DFT results

| crystal | symmetry | system | functional | remark | result | measured |
|---|---|---|---|---|---|---|
| LiAu<sub>2</sub>Si | Fm-3m, no. 225 | - | AM05 | - | elastic stiffness c44 55.64 GPa; Poisson's ratio ν<sub>H</sub> in the Hill approximation 0.377 | - |
| ordered Hf<sub>0.5</sub>Zr<sub>1.5</sub>Pt | P4mm, no. 99 | - | optB88-vdW | - | atomic volume 19.9 Å³ per atom | - |
| tetragonal scheelite lutetium niobate | - | - | DFT-LDA | - | hole eff. mass (directional harmonic avg.) 1.956 m0 | - |
| Ga<sub>2</sub>AlAs<sub>3</sub> | P3m1, no. 156 | - | MGGAC | - | theoretical band-gap energy 2.18 eV | - |
| Hf4CN3 | P4/mmm | - | r²SCAN | - | enthalpy of formation -1.74 eV per atom | - |
| V<sub>4</sub>ZnAlC<sub>2</sub> | P-6m2, no. 187 | constrained to the V<sub>4</sub>AuAlC<sub>2</sub> lattice | WC | - | density of states within about 0.2 eV of the Fermi energy 0.585 states/eV per atom | - |
| MgZnYSi<sub>2</sub> | Pmmm, no. 47 | - | HSE12 | - | atomic volume 18.7 Å³ per atom | - |
| Al<sub>3</sub>PAsSb | Cm, no. 8 | - | CAM-B3LYP | - | theoretical E<sub>g</sub>^dir 4.297 eV | - |
| Ag<sub>6</sub>Ga | C2/m, no. 12 | - | MACE-MPA-0 (machine-learned potential) | without LO-TO splitting | top zone-centre optical mode 139 cm^-1 | - |
| ordered Al<sub>0.75</sub>Ga<sub>0.25</sub>P<sub>0.5</sub>As<sub>0.5</sub> | Amm2, no. 38 | uniaxially strained by -1.6% along [100] | HISS | - | theoretical E<sub>g</sub>^dir 2.364 eV | - |
| ordered Sr<sub>0.5</sub>Ca<sub>0.5</sub>I<sub>2</sub> | P2/m, no. 10 | (100) in-plane biaxial strain of +2% | rVV10 | - | theoretical band-gap energy 3.18 eV | - |
| TiMn<sub>7</sub>Ge<sub>4</sub> | C2/m, no. 12 | - | GGA-PBEsol | - | enthalpy of formation -0.16 eV per atom | - |
| Ga2S2Se | Cc | -2% biaxial strain in the (001) plane | HSE | - | atomic volume 22.9 Å³ per atom | - |
| rocksalt zirconium nitride | - | +3% biaxial strain in (111), no Poisson relaxation | DFT-LDA | - | ρλ figure of merit for basal-plane transport 6.867 10⁻¹⁶ Ω m²; (ρλ)_c 6.857 10⁻¹⁶ Ω m²; ΔE vs. the undeformed cell 38.15 meV/atom; average in-plane stress (tensile positive) 16.83 GPa | - |
| SrYAgSSe2 | Cmcm | - | GGA-PBEsol | - | hole eff. mass (directional harmonic avg.) 0.371 m0; Hill shear modulus 30.22 GPa; modulus of elasticity (Hill average) 76.76 GPa; Poisson's ratio ν<sub>H</sub> in the Hill approximation 0.270; isotropic aggregate V<sub>P</sub> 4.146 km/s | - |
| K<sub>2</sub>AuF | R-3m, no. 166 | - | vdW-DF2 | - | elastic stiffness c13 17.39 GPa; elastic stiffness c33 37.35 GPa; elastic stiffness c44 16.10 GPa; Poisson's ratio ν<sub>H</sub> in the Hill approximation 0.312; isotropic aggregate V<sub>P</sub> 2.764 km/s; transverse wave speed c<sub>T</sub> in a polycrystalline solid 1.445 km/s | - |
| lithium thioindate (LiInS<sub>2</sub>) | P-4m2, no. 115 | - | GGA-PBEsol | - | theoretical E<sub>g</sub>^dir 1.827 eV | LiInS2 (orthorhombic wurtzite-type (beta-NaFeO2 type), Pna21): band gap = 3.57 eV (single crystal, 300 K, optical absorption edge) |
| B2 VRu | Pm-3m | - | r²SCAN | - | density of states within about 0.4 eV of the Fermi energy 1.552 states/eV per atom | - |
| Na<sub>2</sub>SeI<sub>4</sub> | I4/mmm, no. 139 | - | HSE | - | enthalpy of formation -0.78 eV per atom | - |
| Be2Hg4Se5Te | P3m1 | - | r²SCAN | - | ρ<sub>calc</sub> 7.117 g cm⁻³; nearest-neighbor distance averaged over all atoms 2.480 angstrom; a-axis lattice constant 4.134 angstrom; cell length c 21.16 angstrom; average nearest-neighbor distance at the 4-coordinate Be site 2.425 angstrom | - |
| V<sub>6</sub>Ge<sub>2</sub>P | P-62m, no. 189 | - | optB86b-vdW | - | density of states within about 0.2 eV of the Fermi energy 1.054 states/eV per atom | - |
| ordered Cd<sub>0.75</sub>Hg<sub>0.25</sub>S<sub>0.5</sub>Se<sub>0.5</sub> | P3m1, no. 156 | - | PBEsol+D3 | doubtful: the gap is so narrow that the bands may be crossed or inverted | theoretical E<sub>g</sub>^dir 0.054 eV | - |
| V<sub>2</sub>PdCuS<sub>4</sub> | P-3m1, no. 164 | - | PBEsol+DMFT | - | theoretical band-gap energy 0.00 eV | - |
| InAl<sub>3</sub>Ga<sub>2</sub>N<sub>6</sub> | Cm, no. 8 | (001) in-plane biaxial strain of +3% | r²SCAN | - | maximum distance from In to its first-shell neighbors 2.200 angstrom; ε<sub>zz</sub> (z normal to the (001) plane) -1.688 % | - |